Simulation summary

Task: estimate the PBE result for Al4 Cu1 Ru1 [P2_1/m, No. 11] (+3% axial strain in the [001] direction).
Answer: density of states N(E) averaged over approximately EF ± 0.4 eV 0.410 states/eV per atom

Q: What does optB86b-vdW give for Co1 Ge4 Ni2 Ru1 [Pm, No. 6] ((001) biaxial strain, ε = -1.5%)?
A: The density of states N(E) averaged over approximately EF ± 0.4 eV is 0.409 states/eV per atom.

Q: What does PBE give for ZrAs2 [Pnma] (+4.5% biaxial strain in the (100) plane, other dimensions held)?
A: The density of states N(E) averaged over approximately EF ± 0.4 eV is 0.228 states/eV per atom, the strain energy per atom is 56.02 meV/atom and the mean in-plane stress (negative in compression) is 9.173 GPa.

Q: What does LAK give for Au4 In7 Sb1 [Amm2, No. 38] (at 4 GPa)?
A: The density of states N(E) averaged over approximately EF ± 0.4 eV is 0.312 states/eV per atom.

Task: estimate the optB86b-vdW result for La7 Ni3 [P6_3mc, No. 186] (under biaxial strain of +2% in the (10-10) plane, other dimensions fixed).
Answer: density of states N(E) averaged over approximately EF ± 0.4 eV 1.232 states/eV per atom

Q: What does LDA give for TiMo3Fe8 [P3m1]?
A: The density of states N(E) averaged over approximately EF ± 0.4 eV is 1.382 states/eV per atom.

Task: estimate the PBEsol result for Co1 Pt1 [R-3m, No. 166] (lattice parameters set to RuCo values).
Answer: density of states N(E) averaged over approximately EF ± 0.4 eV 1.421 states/eV per atom and highest spin magnetic moment among all atomic sites 1.704 μB
In experiments on Co1 Pt1 (P4/mmm), the ordered moment is 1.7 μB (for Co, on a powder).

Q: What does optB88-vdW give for ordered W0.75Mo0.25Se0.5Te1.5 [Pm, No. 6]?
A: The density of states N(E) averaged over approximately EF ± 0.4 eV is 0.281 states/eV per atom.

Q: What does LDA give for W3VS8 [Pmm2] (+1.6% uniaxial strain along [100])?
A: The density of states N(E) averaged over approximately EF ± 0.4 eV is 0.234 states/eV per atom.

Task: estimate the rSCAN result for In6 La1 [P4/nbm, No. 125].
Answer: density of states N(E) averaged over approximately EF ± 0.4 eV 0.251 states/eV per atom

Task: estimate the SCAN result for La1 Na1 Pt10 [P6/mmm, No. 191].
Answer: density of states N(E) averaged over approximately EF ± 0.4 eV 0.596 states/eV per atom

Task: estimate the rSCAN result for N8 Si3 Zr3 [R-3m, No. 166].
Answer: density of states N(E) averaged over approximately EF ± 0.4 eV 0.049 states/eV per atom